Compound; Symmetry; Theory; Incompressibility [GPa]; experiment
Cu; Fm-3m; DFT (LDA); 196; bulk modulus 140 GPa (cold-drawn)
As2Pt; Pnnm, no. 58; PET-OMat-S (machine-learned potential); 133; As2Pt (cubic pyrite, Pa-3): bulk modulus 224 GPa (powder, synchrotron X-ray diffraction in diamond anvil cell)
Cd2MnO4Zn; P3m1, no. 156; PET-OMat-S (machine-learned potential); 100; -
Bi4Cd2GaTa; Pmm2, no. 25; PET-OMat-S (machine-learned potential); 33; -
AuCd3; Pm-3m, no. 221; DFT (PBEsol); 89; -
Al3AsP2; P3m1, no. 156; DFT (LDA); 85; -
AsSbSeTe2; Cm; PET-MAD-S 1.6+D3(BJ) (machine-learned potential); 32; -
ScGaAl2N4; P-42m; DFT (PBEsol); 180; -
PdCoSi; Pm; SevenNet-0 (machine-learned potential); 188; -
HgMg2SeTe2; Imm2, no. 44; PET-MAD-S 1.6+D3(BJ) (machine-learned potential); 41; -
cubic H2La; -; DFT (PBE); 62; bulk modulus 66.7 GPa (at room temperature, by high-pressure x-ray diffraction)
wurtzite BrLi; -; DFT (PBEsol); 21; BrLi (NaCl structure, Fm-3m): bulk modulus 23.8 GPa (298 K, adiabatic)